Calculated properties

Ru2Ir (space group P-3m1), (0001) surface, 13.2 Å film; PW91; density of states N(E) averaged over approximately E_F ± 0.2 eV: 1.162 states/eV per atom
intermetallic MnFe2Ni3 (space group P2/m), (001) surface, 18.2-Å-thick slab; MEAM (force field); γ_surf: 1.89 J/m²
indium aluminum phosphide (In3AlP4) (space group P3m1), (11-20) surface, 4.1-Å-thick slab; HSE06@PBE; calculated band gap: 2.75 eV; vs lab value: In3AlP4 (alloy, P63mc): band gap 2.05 eV (nanostructure, 300 K, cathodoluminescence)
HgMg3S2Se2 (space group P3m1), (11-20) surface, 4.1 Å film; HSE06@PBE; calculated band gap: 3.51 eV
Ti2N (space group R-3m), (11-20) surface, 6.0 Å film; PET-MAD-S 1.6 (machine-learned potential); γ_surf: 3.04 J/m²
PtCu2 (space group Immm), (010) surface, 9.2 Å film; MEAM (force field); γ_surf: 1.68 J/m²
HfZrS3Se (space group P3m1), P_S defect (site 1 of 3), sublattice concentration 1/12; PBE+D3(BJ); lattice parameter along the a axis: 3.638 Å; unit cell dimension c: 11.45 Å; ⟨d⟩ from the doped site to its 3 NNs: 2.572 Å; lattice volume change on a per-atom basis: -1.924 %
tantalum vanadium carbide (Ta3V2C5) (space group Immm); PET-MAD-S 1.6 (machine-learned potential); heat of formation: -0.67 eV/atom
Sb2SSeTe (space group R3m), 2D sheet, number of layers: 3; PBE+D3(BJ); mean NN distance: 2.857 Å; vertical distance between the top and bottom atoms: 25.85 Å; mean layer spacing: 9.501 Å
α-PbO2-type TiO2, (001) surface, 4.9-Å-thick slab; DFT-HSE06; calculated direct band gap: 3.989 eV; vs lab value: bulk TiO2 (anatase, I41/amd): smallest direct gap 3.98 eV (experiment quoted from earlier work)
Nb2SeS3Br4 (space group Cm); PBE+D3(BJ); atomic volume: 24.1 Å^3/atom
ZnGeCSe (space group R3m), Cl_Se defect, sublattice concentration 1/7; DFT-PBE; substitution energy: -0.32 eV
GeSi5C6 (space group P3m1), neutral C_Ge defect, 48 atoms per supercell, pure elements as reference; MACE-MPA-0 (machine-learned potential); energy of formation: 2.27 eV
CaCu5-type LaNi5; DFT-PBEsol; heat of formation: -0.27 eV/atom; vs lab value: formation enthalpy -158.9 kJ/mol (CaCu5 type)
gallium aluminum arsenide (Ga4AlAs5) (space group Cm), (010) surface, 4.0-Å-thick slab; DFT-r2SCAN; calculated band gap: 1.89 eV; vs lab value: Al0.2Ga0.8As (alloy, F-43m): band gap 1.76 eV (film, low temperature, -400 mV bias, photocurrent onset)
intermetallic Li3In (space group I4/mmm), (100) surface, 8.4-Å-thick slab; DFT-PBE; workfunction: 3.42 eV
Cs2GeI6 (space group Fm-3m), (111) surface, 13.1 Å film; DFT-PBE (remark: doubtful: it includes the strain energy of another functional's geometry); γ_surf: 0.03 J/m²
hcp Co (space group P63/mmc), (0001) surface, 13.9 Å film; DFT-PBEsol; workfunction: 5.11 eV; vs lab value: work function 5.2 eV (single crystal, (0001) face, angle-resolved photoemission)
intermetallic CoNi (space group P-6m2), (11-20) surface, 8.6-Å-thick slab; DFT-r2SCAN; calculated band gap: 0.00 eV
Al6AsNSb4 (space group P3m1); DFT-PBE; density: 3.975 g/cm3; mean NN distance: 2.452 Å; lattice parameter along the a axis: 4.165 Å; unit cell dimension c: 20.52 Å; mean interatomic distance between arsenic and its 4 nearest neighbouring atoms: 2.517 Å; mean interatomic distance between nitrogen and its 4 nearest neighbouring atoms: 2.295 Å
tungsten molybdenum silicide (W3MoSi8) (space group Cmmm), (010) surface, 11.7-Å-thick slab; MACE-MPA-0 (machine-learned potential); γ_surf: 2.24 J/m²
SrSbSe3, 2D sheet; DFT-PBE; ionisation energy: 6.07 eV
copper nickel selenide (CuNiSe2) (space group P3m1), neutral V_Ni defect (next to 3 Ni and 3 Se), 36 atoms per supercell, pure elements as reference; DFT-r2SCAN; energy of formation: 0.49 eV
WMoSe3Te (space group Pmn21); PBE+D3(BJ); lattice parameter along the a axis: 3.332 Å; unit-cell edge length b: 5.767 Å; unit cell dimension c: 13.07 Å; density: 8.518 g/cm3; mean NN distance: 2.563 Å; mean layer spacing: 6.537 Å
GeSb2Se2Te2 (space group R3m), 2D sheet, number of layers: 2; rev-vdW-DF2 (remark: doubtful); ionisation energy: 5.77 eV
Mg2GeSiN4 (space group Pc), Bi substituting for Si, 1 in 4; DFT-r2SCAN; total spin moment m_s of the cell: 1 μB; maximum site-projected spin moment: 0.239 μB
Ge3Si3N8 (space group C2), neutral V_Si defect (site 1 of 2), calculated in a cell of 28 atoms; DFT-PBE; average nearest-neighbor outward relaxation at the defect site: 0.165 Å; maximum host-atom displacement: 0.218 Å
strontium aluminum germanide (SrAlGe) (space group P-6m2), (11-20) surface, 6.4-Å-thick slab; DFT-r2SCAN (remark: doubtful); workfunction: 3.52 eV
2H-MoS2, neutral V_Mo defect, calculated in a cell of 24 atoms; rev-vdW-DF2; average nearest-neighbor outward relaxation at the defect site: -0.008 Å; maximum host-atom displacement: 0.033 Å
CoCuGeSi (space group Pmn21); SevenNet-0 (machine-learned potential); atomic volume: 13.3 Å^3/atom
hafnium tantalum nitride (HfTaN2) (space group P-6m2), (11-20) surface, 7.6-Å-thick slab; vdW-DF2; workfunction: 3.88 eV
KO4I (space group I41/a); PBE0@PBE; calculated direct band gap: 5.227 eV